Crystal	Space group	System	Functional	Ionisation energy [eV]	observed
HfAg2K2Te4 (010) surface	No. 21	-	r²SCAN+rVV10	3.09	-
Pd2S3 (001) surface	No. 59	-	r²SCAN+rVV10	5.11	-
Sr2IrO5	Pnma	(001) surface	r²SCAN+rVV10	3.73	-
Zn3Te2S	P3m1	(11-20) surface	r²SCAN+rVV10	5.56	-
Ruddlesden-Popper Fe2Sr3O6 (001) surface	-	-	r²SCAN	3.69	-
Hf2ZrN4	Cmcm	(001) surface	r²SCAN+rVV10	5.38	-
PtLi8O6 (0001) surface	No. 148	-	r²SCAN	3.30	-
zincblende indium(III) phosphide (110) surface	No. 216	-	r²SCAN	5.40	ionisation energy 5.69 eV (zincblende, (110) face, 300 K, photoemission)
Ba2SrB2O6 (001) surface	No. 12	-	r²SCAN	4.28	-
HgBa2S3 (210) surface	No. 62	-	r²SCAN	4.50	-
calcium tin oxide (CaSnO3)	No. 148	(0001) surface plane	r²SCAN	4.40	CaSnO3 (Pnma): ionisation energy 8.207 eV (film, 17 nm, in situ UPS)
BiNa3O3 (100) surface	No. 217	-	r²SCAN	4.47	-